Crystal & Symmetry & Case & Theory & Remark & Result & expt. \\
\hline
RhPoAt & C2/m, monoclinic & two-dimensional structure, 2 layers & HSE06+D3(BJ) & - & ionization potential 4.75 eV & - \\
X2-Y$_2$SiO$_5$ & - & - & MS0 & doubtful: it includes the strain energy of another functional's geometry & formation energy -3.61 eV/atom & formation enthalpy = -3.716 eV/atom (high-temperature drop solution calorimetry) \\